optB86b-vdW run on PbSnGePAs (P1), fixed CdSnGePAs cell finished: N(E) within ~0.2 eV of EF = 0.358 states/eV per atom
WC run on vacancy-ordered double perovskite cesium hexachloroplatinate (Fm3̄m), uniaxial strain ∥ [110]: +1.6% finished: mean atomic volume = 29.1 Å^3/atom; vs experiment: unstrained Cs2PtCl6 (Fm-3m): volume = 29.41 Å³/atom (diffraction)
r²SCAN run on Ag2CuAsS4 (Ama2) finished: mean atomic volume = 20.7 Å^3/atom
optB86b-vdW+U run on InCuO (R3̄m) (remark: doubtful: the average over energy may be far from the value at the Fermi level itself, and can even change the other way) finished: N(E) within ~0.4 eV of EF = 0.170 states/eV per atom
HISS run on C₃S₈ (P1̄), at 1 GPa finished: computed direct band gap = 2.915 eV, harmonic average of the effective mass of holes over crystal directions = 1.150 m_e
r²SCAN run on ScCoSiC (Pmc2₁) finished: mean atomic volume = 13.6 Å^3/atom
MACE-MPA-0+D3(BJ) (machine-learned potential) run on Na₂TlNbO₄ (I4̄2m) finished: mean atomic volume = 16.8 Å^3/atom
HSE run on WSn2S4Se2 (P1), P1 order (remark: doubtful: it includes the strain energy of another functional's geometry) finished: enthalpy of formation = -0.42 eV atom⁻¹
PET-OMat-S (machine-learned potential) run on FeCo₂Pt₅ (Cmmm) finished: mean atomic volume = 14.2 Å^3/atom
r2SCAN+D3(BJ) run on ordered Sb₄Se₀.₅S₂.₅ (C2/m) finished: mean atomic volume = 26.6 Å^3/atom
PBEsol+DMFT run on Mn₂NiPdAl₄ (Pmmm), under biaxial strain of +4.5% in the (001) plane finished: largest long-lived d-shell local moment in the paramagnetic state = 2.466 μ_B, largest instantaneous d-shell magnetic moment = 2.907 μ_B
MACE-MPA-0 (machine-learned potential) run on SbGaO₂Se (P4mm), under biaxial strain of -0.75% in the (001) plane finished: energy difference ΔE with respect to the unstrained lattice = 1.135 meV/atom, mean in-plane normal stress in the tension-positive convention = -1.425 GPa
HSE run on Zr₄Au₄AlGa₃ (P4̄3m) finished: lattice constant a = 6.262 Å, calculated density = 9.392 g cm⁻³, ⟨dNN⟩ = 2.706 Å, shortest Zr nearest-neighbour distance = 2.706 Å, longest Zr–X distance (X = first-shell neighbor) = 2.730 Å
HSE run on W₂Ru₅ (R3̄m), +2.4% (0001) biaxial strain, out-of-plane dimension fixed finished: computed electronic band gap = 0.00 eV
r²SCAN run on KRhS₂ (R3m) finished: mean atomic volume = 20.1 Å^3/atom
PET-OMat-S (machine-learned potential) run on Zr4C (Pm-3m) finished: lowest ω_opt(Γ) (< 0 if imaginary) = 136.9 cm⁻¹
SOGGA11-X run on ScBiS₃ (P1̄), P1̄ site ordering, fraction of unlike pairs = 58% (remark: doubtful: it includes the strain energy of another functional's geometry) finished: relative energy vs. P21/m ordering = 38.43 meV/atom
HSE run on Al6AsSb5 (Pmm2) finished: computed direct band gap = 1.527 eV
B1WC run on PbTi₃O₇ (P2₁/m), uniaxial strain ∥ [010]: -3% finished: computed direct band gap = 3.522 eV
r²SCAN run on RbVS₂O₈ (C2/m), fixed KVS₂O₈ cell finished: maximum atom-resolved spin moment = 1.857 μ_B
GGA-PBEsol run on MnCo₅Ga₆ (Immm) finished: lattice constant a = 3.993 Å, lattice parameter b = 5.816 Å, lattice parameter c = 11.99 Å, calculated density = 9.159 g cm⁻³, ⟨dNN⟩ = 2.457 Å
evGW@r2SCAN run on AlPO4 (P6222) finished: computed electronic band gap = 9.83 eV; vs experiment: AlPO4 (phase not stated): optical gap = 8.1 eV
LDA run on GaAl₄PAs₄ (R3m), fixed InAl₄PAs₄ cell finished: electron effective mass = 0.09 m_e
HSE run on ZnS (P3m1) finished: lattice constant a = 3.838 Å, lattice parameter c = 31.37 Å, calculated density = 4.044 g cm⁻³, ⟨dNN⟩ = 2.350 Å; vs experiment: ZnS (phase not stated): density = 4.079 g/cm³ (300 K)
HSE run on HgGa4As4Se (R3m) finished: computed electronic band gap = 0.95 eV
GGA-PBEsol run on CoPd₂ (Immm) finished: θD from elastic constants = 386.6 K
PBEsol+D3 run on C₆H₄N₂O₄ (P2₁/c), at 4.5 GPa finished: computed direct band gap = 2.195 eV
RPA@r2SCAN run on Sr₂ZrTiO₆ (C2/m) finished: enthalpy of formation = -3.48 eV atom⁻¹
MACE-MPA-0 (machine-learned potential) run on Nb₂AuC (P6₃/mmc), under biaxial strain of +3% in the (112̄0) plane finished: energy difference ΔE with respect to the unstrained lattice = 20.39 meV/atom, mean in-plane normal stress in the tension-positive convention = 6.810 GPa
HSE run on K₂SrPbI₆ (Fm3̄m), fixed K₂CaPbI₆ cell finished: computed direct band gap = 3.915 eV, harmonic average of the effective mass of holes over crystal directions = 0.756 m_e
LDA run on Rb₂InBiBr₆ (R3) finished: computed electronic band gap = 1.63 eV
HSE run on BaRh2Sn (R-3m) finished: computed electronic band gap = 0.00 eV